First-principles data

CuInF4 (C2/m), -0.8% biaxial strain in the (001) plane by PBE+D3(BJ) (remark: doubtful; without LO-TO splitting) => highest phonon wavenumber at q = 0 (without LO–TO splitting) 417 cm⁻¹
CuMnTe2 (R-3m) by DFT-PBEsol => net spin moment 1.01 μB per atom
MgAl2 (#164) by PET-OMat-S (machine-learned potential) (remark: without LO-TO splitting) => highest phonon wavenumber at q = 0 (without LO–TO splitting) 266 cm⁻¹
NaCl-type silver chloride, uniaxial strain ∥ [110]: -1.5% by PBEsol+D3 => theoretical Eg 0.66 eV [observed: unstrained AgCl (Fm-3m): band gap 3.25 eV]
SnVS2Se2, ultrathin sheet by DFT-PBEsol => mean nearest-neighbor separation 2.429 Å, vertical distance between the top and bottom atoms 3.118 Å, unit cell dimension a 3.404 Å, b lattice parameter 6.400 Å, average nearest-neighbor distance at the 6-coordinate V site 2.448 Å
cubic lanthanum aluminate (#221), ε_biax = +1.5% in the (111) plane by hybrid DFT (HSE06) => theoretical minimum direct band gap 4.874 eV [observed: unstrained LaAlO3 (perovskite, R-3c): band gap 5.6 eV]
InAlTe2 (#166) by PET-MAD-S 1.6 (machine-learned potential) => lowest optical phonon frequency at Γ (imaginary shown as negative) 51.59 cm⁻¹
In3GaTe4, ultrathin sheet, biaxial strain ε∥ = -1.5% by DFT-PBE => strain energy Es 3.849 meV per atom, average in-plane stress σ2D (+ tensile, − compressive) -0.900 N/m
Co6TiSiGe5 (#183) by DFT-PBEsol => average volume per atom 12.4 Å3/atom
zirconium silicate (ZrSiO4) (#13), under 1.5 GPa by r2SCAN+SOC => theoretical Eg 4.00 eV [observed: ZrSiO4 (phase not stated) at ambient pressure: band gap 6.5 eV]
orthorhombic barium titanate, ε_biax = -2% in the (001) plane by GW (G0W0@PBE) => theoretical Eg 3.95 eV [observed: unstrained BaTiO3 (P4mm): band gap 3.05 eV (ceramic, 298 K)]
Li2MnTa3O8 (#160), uniaxial strain ∥ [0001]: +2% by DFT-PBE => mean density of states in a window of roughly ±0.4 eV centred on EF 0.287 states/eV per atom, spin polarization near EF 5.29 %, maximum spin magnetic moment on a single atom 4.435 μ_B, strain energy Es 1.691 meV per atom, applied uniaxial stress (σ > 0 for tension) 2.284 GPa
Cd5HgS6 (#8) by DFT (r2SCAN) => ΔHf -0.69 eV/atom
KLaCr2O6 (#123) by DFT-PBE => ΔHf -2.28 eV/atom
PbMgSeTe (R3m) by SevenNet-l3i5 (machine-learned potential) => Hill-averaged shear modulus GH 19.54 GPa, Young's modulus (Voigt–Reuss–Hill average) 50.83 GPa, elastic constant C11 70.23 GPa, elastic constant C12 32.35 GPa, elastic constant C13 30.10 GPa, elastic constant C33 58.57 GPa
Ge2ZrSiO6 (#123) by DFT-PBEsol => theoretical Eg 1.03 eV
SrFeO2 (#123) by DFT-PBEsol => average volume per atom 12.9 Å3/atom [observed: volume 13.84 Å³/atom (diffraction)]
titanium nitride (TiN), ε_biax = -3% in the (001) plane by DFT-PBE (remark: without LO-TO splitting) => highest phonon wavenumber at q = 0 (without LO–TO splitting) 602 cm⁻¹
Pd2CuSn (#156) by PET-OMat-S (machine-learned potential) (remark: without LO-TO splitting) => highest phonon wavenumber at q = 0 (without LO–TO splitting) 215 cm⁻¹
zirconium diantimonide (ZrSb2) (#70), ε_biax = -1.5% in the (100) plane by DFT (r2SCAN) => mean density of states in a window of roughly ±0.2 eV centred on EF 0.589 states/eV per atom
CoCuAl (#107) by DFT-PBEsol => ΔHf -0.22 eV/atom
SiGe (#156) by MACE-MPA-0 (machine-learned potential) => average volume per atom 21.9 Å3/atom
Pb3S2Te (I4/mmm), -1.5% uniaxial strain along [001] by PET-OMat-S (machine-learned potential) => strain energy Es 2.423 meV per atom, applied uniaxial stress (σ > 0 for tension) -1.757 GPa
Al2Zn (#140), under 9 GPa by rev-vdW-DF2 => mean density of states in a window of roughly ±0.2 eV centred on EF 0.320 states/eV per atom